Formula; Symmetry; System; Functional; Remark; Calculated energy band gap [eV]; measured
Ti4CdC2P; P-6m2; -; OFR2; -; 0.00; -
Zr4Ta4HgAu3; I4mm; -; DFT-LDA; -; 0.00; -
HgCd3Se3Te; P3m1; at the lattice parameters of HgZn3Se3Te; r2SCAN+rVV10; -; 0.22; -
WCoCu; Imm2; -; optB88-vdW; -; 0.00; -
BaCrF6; R-3; -; HSE06 hybrid DFT; doubtful; 3.33; -
SrCuP; F-43m; -; TASK; -; 0.98; -
LiHfRhPb; F-43m; -; HSE06 hybrid DFT; -; 1.59; -
SbInF6; R-3; -; HSE06 hybrid DFT; doubtful: it relaxed to a cell whose proportions differ from the given one's by over 8%; 4.15; -
ordered HfS1.25Te0.75; P3m1; -; MVS; -; 0.00; -
In3Al3NP5; P3m1; uniaxial strain ∥ [1-100]: +1.5%; r2SCANh; doubtful; 0.25; -
RbTaOI4; C2; -; HSE06+D3(BJ); -; 1.77; -
B4PAsSb2; Amm2; -; B3LYP; -; 1.99; -
HfMn3P2; I4mm; at the lattice parameters of HfTi3P2; PBEsol+SOC; -; 0.00; -
LiMgAs; F-43m; -; DD-RSH-CAM; -; 2.09; -
Cd2PbS2Se; P1; at the lattice parameters of Cd2HgS2Se; PBEsol0; -; 1.92; -
Fe4HfSi3; P4/mmm; -; DFT-LDA; -; 0.00; -
Al4AsSbBi2; P2/m; -; HSE06 hybrid DFT; -; 0.00; -
CuZnIn2; P63/mmc; -; HSE06 hybrid DFT; -; 0.00; -
K3ZnF6; P-1; -3% biaxial strain in the (001) plane; HSE03; doubtful: a missing or small moment may come from starting with too little spin, or none; 0.00; -
CrRh2; C2/m; -; HISS; -; 0.00; -
Sc6InYN8; R3m; -; HSE06 hybrid DFT; -; 1.20; -
Ti4N; Cmmm; -; TPSS; -; 0.00; -
ScIn2AlN4; Amm2; at 12 GPa; PBE0; -; 3.34; -
ScInW2O8; P-3m1; at a pressure of 2 GPa; r2SCAN meta-GGA; -; 3.12; -
Au3SnSb2; Fmmm; -; HISS; -; 0.00; -
ordered AlAs0.6Sb0.4; Imm2; at the lattice parameters of Ga5As3Sb2; GGA-PBEsol; -; 0.63; -
ordered Hf0.75Ti0.25O2; P-43m; -; HSE06 hybrid DFT; -; 5.14; -
Hf3Sn; Pm-3n; -; MS2; -; 0.00; -
TiO2-II; -; strained +5.4% in shear between [001] and [100]; HISS; -; 4.89; TiO2 (Pbcn): band gap 3.18 eV (powder, nanostructure, valence-loss EELS and UV-VIS diffuse reflectance)
Ba2BiTaO6; R-3; -; optB88-vdW; -; 2.63; Ba2BiTaO6 (R-3): band gap 3.2 eV (film, 40 nm, optical absorption)
Na2O; P42/mnm; -; ωB97X; -; 7.01; -
ZnAl2SnO6; P-3m1; (0001)-plane biaxial strain: +1.6%; DFT-LDA; -; 0.00; -